Compound, Symmetry, System, Method, Remark, Result, measured
CdSnS2, No. 115, -, DFT-LDA, -, reciprocal of the direction-averaged inverse hole effective mass 0.773 m₀, -
ScAlN2, P4/nmm, -, GGA-PBEsol, -, mean atomic volume 9.9 Å³/atom, -
Li3Ga2, No. 166, -, GGA-PBE, -, E_f -0.32 eV per atom, -
AlB2-type YB2, -, -, GGA-PBE, -, lowest Γ-point phonon frequency excluding acoustic modes (imaginary reported as negative) 346.9 cm⁻¹, -
Ni3Si, No. 221, at a pressure of 6 GPa, r²SCAN, -, mean atomic volume 10.2 Å³/atom, -
Ni3Cu3Sn2, No. 187, -, r²SCAN, -, E_f -0.05 eV per atom, -
HgTe, F-43m, -, PBE+D3(BJ), -, mean atomic volume 35.0 Å³/atom, volume = 33.70 Å³/atom (diffraction)
NaCl-type SrO, -, -, GGA-PBEsol, without LO-TO splitting, highest optical phonon frequency at Γ 209 cm⁻¹, highest zone-centre phonon = 224 cm⁻¹